First-principles data

Calculations on Ca3HfTiO7 (No. 107) with evGW0@r2SCAN yield a calculated minimum direct band gap of 4.645 eV.
With HSE06, we obtain for C5H12Cl2N2Pd (No. 19) (P = 3 GPa) a calculated minimum direct band gap of 3.793 eV.
With SCAN0, we obtain for ordered CsBa0.5Sr0.5TeF (No. 99) (P = 6 GPa) a calculated VBM–CBM gap of 2.59 eV.
Calculations on Ca2IrO4 (No. 139) with r2SCAN yield an average volume per atom of 12.9 Å3/atom. Experiment gives Ca2IrO4 (P-62m) a volume of 11.70 Å³/atom (diffraction).
With HSE06, we obtain for Ba2Bi2O5 (Ima2) (remark: doubtful: two programs disagree under PBEsol) a longest center-to-vertex distance in the Bi coordination polyhedron of 2.662 Å.
With HSE06, we obtain for RbIrAsO6 (No. 149) a magnetization M of 0.33 μ_B/atom.
With rev-vdW-DF2, we obtain for PtZr2S3Se3 (No. 146) (same cell size and shape as HfZr2S3Se3) an optical transition energy (median) of 2.514 eV.
Calculations on Ca2Ti2As2OCl2 (No. 139) (biaxial ε∥ = -1.5%, (001) plane) with HSE06 yield a maximum site-projected spin moment of 0.779 μB.
With vdW-DF-cx, we obtain for ScGeTe4 (No. 36) (P = 1.5 GPa) a calculated VBM–CBM gap of 0.00 eV.
Calculations on BaSi4O9 (C2) with MACE-MPA-0 (machine-learned potential) yield a minimum optical phonon frequency ω_min at the Γ point (imaginary modes negative) of 39.53 cm^-1.
With PBEsol, we obtain for CuBGeS4 (No. 82) an elastic stiffness coefficient c33 of 104.2 GPa, an elastic stiffness coefficient c44 of 55.70 GPa, a ν_VRH of 0.268, a longitudinal sound velocity vl (polycrystalline) of 5.616 km s⁻¹, a speed of sound (shear waves, polycrystal) of 3.162 km s⁻¹ and a θD from elastic constants of 403.2 K.
Calculations on C4H9NO2Se (No. 2) (P = 1.5 GPa) with B3LYP+SOC yield a calculated minimum direct band gap of 5.560 eV.
Calculations on NaHgTe (No. 12) with r2SCAN yield a B0 of 12 GPa.
With PBEsol, we obtain for ordered Hf0.5Zr0.5Ni2 (No. 164) an average volume per atom of 13.4 Å3/atom.
With SCAN, we obtain for indium suboxide (In2O) (No. 166) (remark: doubtful: it includes the strain energy of another functional's geometry) a ΔEf of -0.78 eV per atom.
Calculations on yttrium oxytelluride (Y2O2Te) (No. 139) (biaxial ε∥ = +2%, (110) plane) with r2SCAN yield a minimum optical phonon frequency ω_min at the Γ point (imaginary modes negative) of 45.93 cm^-1, a one-third of the trace of the high-frequency dielectric tensor of 6.264 and a polarization-averaged long-wavelength refractive index of 2.503.